Calculated properties

We ran r²SCAN+rVV10 on Se (R-3) and found that its magnetic moment is 0.00 μB per atom.
When Al5Co2 (P63/mmc) is calculated with r²SCAN, the formation energy is -0.41 eV per atom. In experiments on Al5Co2 (P63/mmc), the formation enthalpy is -70 kcal/mol (298 K).
We ran r²SCAN+U+rVV10 on CoHPO3·H2O (Pca21) and found that its theoretical band gap is 3.48 eV.
We ran r²SCAN+U on Ca2CrO4 (Pna21) (remark: the magnetic order is undecided) and found that its magnetic moment is 0.00 μB per atom.
When AlMo5V6 (Immm) is calculated with r²SCAN, the magnetic moment is 0.00 μB per atom.
We ran r²SCAN on STb2Te (R3m) and found that its formation energy is -1.96 eV per atom.
We ran r²SCAN on baddeleyite (O2Zr) and found that its density is 5.78 g/cm³, its energy above competing phases is -364 meV/atom and its cohesive energy is 7.53 eV/atom. In experiments on it, the density is 5.89 g/cm³ (monoclinic, 298 K) and the cohesive energy is 7.59 eV per atom (atomization enthalpy at 298 K, from measured heats, thermochemical cycle).
We ran revTPSS on LaMnSi (P4/nmm) and found that its largest atomic moment is 1.91 μB, its magnetisation is 0.36 T, its size of the spin polarisation at Fermi level is 74 % and its lead of parallel spins over the best other order is 8 meV per magnetic atom. Experimentally, it has an ordered moment of 3.27 μB (for Mn, at 1.4 K, by neutron diffraction, on a polycrystal) and a saturation moment per atom of 0.08 μB (PbFCl type).
When Li6O7Si2 (P-421m) is calculated with r²SCAN, the density is 2.44 g/cm³, the energy above competing phases is 16 meV/atom and the cohesive energy is 5.19 eV/atom.
We ran HSE06 on Ba2GaS5Sb (Pnma) and found that its bulk modulus in HSE06 is 28 GPa, its shear modulus in HSE06 is 18 GPa and its Young's modulus in HSE06 is 44 GPa.
When BaCuRh2 (R-3m) is calculated with r²SCAN, the density is 9.00 g/cm³, the energy above competing phases is 36 meV/atom, the cohesive energy is 4.31 eV/atom and the states at Fermi level is 0.45 per eV per atom.
When the (111) surface of chalcopyrite ZnGeSb2 (I-42d) is calculated with r²SCAN+rVV10 (remark: may be polar), the surface energy is 0.76 J/m².
When Fe13Ge2(100) (P-1) is calculated with r²SCAN, the surface energy is 2.11 J/m².
When AlHoO3 perovskite is calculated with r²SCAN+U, the shear modulus is 128 GPa and the Young's modulus is 321 GPa.
When AgO (P42/mmc) is calculated with r²SCAN, the magnetic moment is 0.00 μB per atom.
We ran derived from the RPA on the spins' coupling (on r²SCAN+U's orbitals) on CaF6Ir (R-3) (remark: too small to rank the orders) and found that its lead of the best antiparallel order over parallel spins by the RPA is 0.0 meV per magnetic atom.